{"compound": "rhombohedral RbCrO₂", "space_group": "No. 166", "method": "r2SCAN+rVV10", "mean atomic volume [A^3/atom]": 13}
{"compound": "VBr3", "space_group": "C2/c", "method": "HSE06 hybrid DFT", "mean atomic volume [A^3/atom]": 36}
{"compound": "tetragonal manganese(III) fluoride", "space_group": "No. 140", "lab value": "MnF3 (C2/c): volume = 12.55 Å³/atom (diffraction)", "method": "r2SCAN+U", "mean atomic volume [A^3/atom]": 14}
{"compound": "rhombohedral thorium nitride fluoride", "space_group": "No. 166", "method": "r2SCAN meta-GGA", "mean atomic volume [A^3/atom]": 17}
{"compound": "monoclinic Co₉O₁₀", "space_group": "No. 5", "method": "r2SCAN+U", "mean atomic volume [A^3/atom]": 12}
{"compound": "tetragonal Li₂EuGeS₄", "space_group": "No. 121", "method": "r2SCAN meta-GGA", "mean atomic volume [A^3/atom]": 21}
{"compound": "V2O3", "space_group": "I41/amd", "lab value": "V2O3 (R-3c): volume = 9.86 Å³/atom (diffraction)", "method": "DFT (PBE)", "mean atomic volume [A^3/atom]": 41}
{"compound": "orthorhombic LaNiZn", "space_group": "No. 62", "method": "DFT (PBE)", "mean atomic volume [A^3/atom]": 20}
{"compound": "GeSeS", "space_group": "Pm", "method": "r2SCAN+D4", "mean atomic volume [A^3/atom]": 25}
{"compound": "inverse spinel magnesium orthostannate", "space_group": "No. 74", "method": "r2SCAN meta-GGA", "mean atomic volume [A^3/atom]": 12}
{"compound": "trigonal titanium oxyfluoride", "space_group": "No. 152", "method": "DFT (PBEsol)", "mean atomic volume [A^3/atom]": 14}
{"compound": "orthorhombic EuIr₄Al", "space_group": "No. 65", "method": "r2SCAN meta-GGA", "mean atomic volume [A^3/atom]": 17}
{"compound": "orthorhombic MnCoGe₄", "space_group": "No. 41", "method": "r2SCAN meta-GGA", "mean atomic volume [A^3/atom]": 16}
{"compound": "hexagonal LuZnIn", "space_group": "No. 186", "method": "r2SCAN meta-GGA", "mean atomic volume [A^3/atom]": 21}
{"compound": "rhombohedral TlY₂Cl₇", "space_group": "No. 146", "method": "HSE06 hybrid DFT", "mean atomic volume [A^3/atom]": 30}
{"compound": "tetragonal Ti₆Ru₉Sn₄", "space_group": "No. 82", "method": "r2SCAN meta-GGA", "mean atomic volume [A^3/atom]": 16}
{"compound": "Ac2MgTiO6", "space_group": "C2/m", "method": "r2SCAN meta-GGA", "mean atomic volume [A^3/atom]": 13}
{"compound": "triclinic Na₅B₃O₆(C₂O₄)", "space_group": "No. 2", "method": "r2SCAN meta-GGA", "mean atomic volume [A^3/atom]": 13}
{"compound": "tetragonal Ca₂Eu₂Sb₂O", "space_group": "No. 139", "method": "DFT (PBE)", "mean atomic volume [A^3/atom]": 28}
{"compound": "Be4CoS5", "space_group": "I-4", "method": "r2SCAN meta-GGA", "mean atomic volume [A^3/atom]": 15}
{"compound": "monoclinic Na₂UF₆", "space_group": "No. 14", "lab value": "Na2UF6 (P3): volume = 13.01 Å³/atom (diffraction)", "method": "r2SCAN+U", "mean atomic volume [A^3/atom]": 16}
{"compound": "Cs2AuI7", "space_group": "I4/mmm", "method": "r2SCAN+rVV10", "mean atomic volume [A^3/atom]": 46}
{"compound": "Tl2CdO2", "space_group": "R-3m", "method": "r2SCAN+rVV10", "mean atomic volume [A^3/atom]": 19}
{"compound": "Ca2ReC2", "space_group": "Pnma", "method": "r2SCAN meta-GGA", "mean atomic volume [A^3/atom]": 18}
{"compound": "orthorhombic LuAgOSe", "space_group": "No. 31", "method": "r2SCAN+rVV10", "mean atomic volume [A^3/atom]": 17}
{"compound": "LiCo2O4", "space_group": "P2/m", "method": "r2SCAN meta-GGA", "mean atomic volume [A^3/atom]": 9}
{"compound": "rhombohedral CaTa₄C₅", "space_group": "No. 166", "method": "r2SCAN meta-GGA", "mean atomic volume [A^3/atom]": 12}
{"compound": "tetragonal LuMn₂Si₂", "space_group": "No. 139", "method": "r2SCAN meta-GGA", "mean atomic volume [A^3/atom]": 15}
{"compound": "monoclinic magnesium alanate", "space_group": "No. 5", "method": "vdW-DF-cx", "mean atomic volume [A^3/atom]": 10}
{"compound": "trigonal strontium iodate", "space_group": "No. 143", "lab value": "Sr(IO3)2 (P-1): volume = 16.06 Å³/atom (296 K, diffraction)", "method": "HSE06+D3", "mean atomic volume [A^3/atom]": 16}
{"compound": "alpha-palladium(II) chloride", "space_group": "No. 58", "lab value": "volume = 23.33 Å³/atom (diffraction)", "method": "r2SCAN meta-GGA", "mean atomic volume [A^3/atom]": 24}
{"compound": "hexagonal Zr₂CP", "space_group": "No. 194", "method": "r2SCAN meta-GGA", "mean atomic volume [A^3/atom]": 16}